Calculated properties

Within r2SCAN, PO2 (space group R3m, No. 160) is found to have a mean atomic volume of 15.0 A^3/atom.
intermetallic LiNi3 (space group Imm2, No. 44) was studied in r2SCAN, where its mean atomic volume equals 10.5 A^3/atom.
InGaAl2Bi3As (space group Pmm2) was studied in r2SCAN, where its mean atomic volume equals 31.0 A^3/atom.
Within r2SCAN, Pd4Cu5Ge (palladium copper germanide) (space group P-1, No. 2) is found to have a mean atomic volume of 13.2 A^3/atom.
Within r2SCAN, SrB5C (space group P4mm, No. 99) is found to have a mean atomic volume of 9.8 A^3/atom.
Within r2SCAN, intermetallic NbCuGaAl (space group Pmmm, No. 47) is found to have a mean atomic volume of 14.7 A^3/atom.
MgBe3Se4 (magnesium beryllium selenide) (space group P-4m2, No. 115) was studied in HSE06, where its mean atomic volume equals 19.2 A^3/atom.
InGe2Te (space group P-3m1, No. 164) was studied in r2SCAN+rVV10, where its mean atomic volume equals 28.8 A^3/atom.
SrThP2 (space group R-3m) was studied in r2SCAN+rVV10, where its mean atomic volume equals 27.5 A^3/atom.
Within r2SCAN, HoPt7Ge2 (space group I4/mmm) is found to have a mean atomic volume of 16.7 A^3/atom.
Within r2SCAN, intermetallic LaGa6 (space group P4/mmm, No. 123) is found to have a mean atomic volume of 20.3 A^3/atom.
Experimentally, VO (Fm-3m) has a volume of 8.74 Å³/atom (diffraction). Within r2SCAN+U, vanadium(II) oxide (space group C2/m, No. 12) is found to have a mean atomic volume of 10.0 A^3/atom.
Within r2SCAN, BeGa2GeN4 (space group I-4, No. 82) is found to have a mean atomic volume of 10.2 A^3/atom.
Ba4Sr7GaSb9 (barium strontium gallium antimonide) (space group Iba2, No. 45) was studied in r2SCAN+rVV10, where its mean atomic volume equals 36.3 A^3/atom.
Within HSE06+D3, RaSnSeS2 (space group Cmcm, No. 63) is found to have a mean atomic volume of 26.4 A^3/atom.
Lu5CN4 (space group I4/m, No. 87) was studied in r2SCAN, where its mean atomic volume equals 13.5 A^3/atom.
Os2IrSi4 (osmium iridium silicide) (space group I41/a, No. 88) was studied in r2SCAN, where its mean atomic volume equals 14.7 A^3/atom.
Within r2SCANh, Na5Cu3Ti4O12 (sodium copper titanium oxide) (space group C2/m, No. 12) is found to have a mean atomic volume of 11.3 A^3/atom.
ordered Hf0.5Ti0.5C (space group R-3m, No. 166) was studied in r2SCAN, where its mean atomic volume equals 11.3 A^3/atom.
Within r2SCAN, Cu3Sn4 (space group R-3m) is found to have a mean atomic volume of 20.1 A^3/atom.
Bi2O2(SO4) (space group C2/c, No. 15) was studied in r2SCAN, where its mean atomic volume equals 13.1 A^3/atom.
SnTa2MoSe3S3 (space group P63, No. 173) was studied in r2SCAN, where its mean atomic volume equals 22.3 A^3/atom.
Within r2SCAN, ScZr3Pd4Pt8 (space group I4/mmm) is found to have a mean atomic volume of 16.1 A^3/atom.
Within PBEsol, KNa8V3O3S9 (space group Cc, No. 9) is found to have a mean atomic volume of 21.5 A^3/atom.
Experiment gives HgS (F-43m) a volume of 25.05 Å³/atom (diffraction). Within r2SCAN+rVV10, mercuric sulfide (space group I41/acd, No. 142) is found to have a mean atomic volume of 23.3 A^3/atom.
Within r2SCAN, zinc-blende gallium(III) antimonide (space group F-43m, No. 216) is found to have a mean atomic volume of 28.8 A^3/atom.
OsSi7 (osmium silicide) (space group R-3, No. 148) was studied in r2SCAN, where its mean atomic volume equals 16.1 A^3/atom.
Within r2SCAN, intermetallic Sc2Ir4ZnAl (space group P4/mmm, No. 123) is found to have a mean atomic volume of 15.0 A^3/atom.
Within r2SCAN+rVV10, Y4CoSc3W4O24 (space group Cc) is found to have a mean atomic volume of 11.7 A^3/atom.
As measured, LiGe (I41/a) has a volume of 17.23 Å³/atom (293 K, diffraction). LiGe (lithium germanide) (space group Cmcm, No. 63) was studied in rev-vdW-DF2, where its mean atomic volume equals 17.1 A^3/atom.
Within r2SCAN, MgBeGeB5 (space group Cmce, No. 64) is found to have a mean atomic volume of 9.9 A^3/atom.
WSeS (space group P-6m2) was studied in HSE06+D3, where its mean atomic volume equals 17.8 A^3/atom.